Formula	Space group	Case	Theory	Result	experimental value
WMoO6	P4/mmm, No. 123	P4/mmm-ordered, unlike-pair fraction 67%	PBEsol	crystallographic density D_x 5.696 g/cm3; average nearest-neighbor distance 1.895 Å	-
Ca2TlTaO6	P4/mmm, No. 123	-	PBE	crystallographic density D_x 6.466 g/cm3; average nearest-neighbor distance 2.164 Å; cell length a 4.131 Å; c lattice constant 8.449 Å; avg. NN distance at the Tl site (6 neighbors) 2.142 Å	-
HfV3O8	P2/m	-	PBEsol	crystallographic density D_x 6.137 g/cm3; average nearest-neighbor distance 1.917 Å; cell length a 4.588 Å; cell parameter along the b axis 2.935 Å; c lattice constant 9.228 Å; β angle of the conventional unit cell 90.28 °	-
KF	Fm-3m	-	PBEsol	crystallographic density D_x 2.579 g/cm3; average nearest-neighbor distance 2.655 Å; cell length a 5.309 Å; avg. NN distance at the F site (6 neighbors) 2.655 Å	density = 2.48 g/cm³ (NaCl type, 293 K), a = 5.35 Å (experimental value quoted from Bührer)
Hf2TaNiSi4	Pm, No. 6	-	PBE	crystallographic density D_x 9.419 g/cm3; average nearest-neighbor distance 2.472 Å; cell length a 5.106 Å; cell parameter along the b axis 3.766 Å; c lattice constant 6.596 Å; β angle of the conventional unit cell 99.78 °	-
KZnWNbO6	F-43m, No. 216	-	r²SCAN	crystallographic density D_x 6.439 g/cm3; average nearest-neighbor distance 2.120 Å; cell length a 7.896 Å; avg. NN distance at the Zn site (12 neighbors) 2.792 Å	-
rutile-type TaO2	-	-	PBE	crystallographic density D_x 9.814 g/cm3; average nearest-neighbor distance 2.027 Å; cell length a 4.997 Å; c lattice constant 2.886 Å; avg. NN distance at the Ta site (6 neighbors) 2.066 Å	density = 10 g/cm³ (tetragonal, 298 K), a = 4.709, c = 3.065 Å (tetragonal)
Pb2TiRuO6	P4/mmm, No. 123	-	PBEsol	crystallographic density D_x 9.107 g/cm3; average nearest-neighbor distance 2.107 Å; cell length a 3.900 Å; c lattice constant 7.904 Å; avg. NN distance at the Pb site (12 neighbors) 2.770 Å	-
Pb3HfTi2O9	Cmmm, No. 65	-	LDA	crystallographic density D_x 9.283 g/cm3; average nearest-neighbor distance 2.076 Å; cell length a 5.586 Å; cell parameter along the b axis 16.75 Å; c lattice constant 3.975 Å; avg. NN distance at the Hf site (6 neighbors) 2.030 Å	-
B2 WMo	Pm-3m	at 6 GPa	PBEsol	crystallographic density D_x 15.24 g/cm3; average nearest-neighbor distance 2.705 Å; minimum nearest-neighbour distance for W 2.705 Å	-
InAlAsSb	Pmm2, No. 25	-	PBEsol	crystallographic density D_x 6.208 g/cm3; average nearest-neighbor distance 2.771 Å; cell length a 5.382 Å; cell parameter along the b axis 5.398 Å; c lattice constant 3.116 Å; avg. NN distance at the As site (4 neighbors) 2.745 Å	-
CaMgFeH6	F-43m, No. 216	under biaxial strain of +0.75% in the (110) plane	PBEsol	crystallographic density D_x 2.821 g/cm3; average nearest-neighbor distance 1.749 Å; min. Ca–1NN distance 2.344 Å; first-shell Ca bond distance (max.) 2.370 Å; out-of-plane strain normal to (110) -0.417 %	-